DFT results

PBE gives WC-type MoN (P-6m2) a density of states within about 0.2 eV of the Fermi level of 0.558 states/eV per atom, a mean Fermi velocity of 6.156 10⁵ m/s, a shear modulus (Hill average) of 166.8 GPa, a Young's modulus (Hill average) of 431.4 GPa, an elastic constant C11 of 600.4 GPa and an elastic constant C12 of 178.1 GPa. As measured, MoN (P63mc) has a shear modulus of 190 GPa (ultrasonic sound velocities). PBE gives T′-phase lanthanum copper oxide (remark: doubtful) a density of states within about 0.2 eV of the Fermi level of 0.125 states/eV per atom.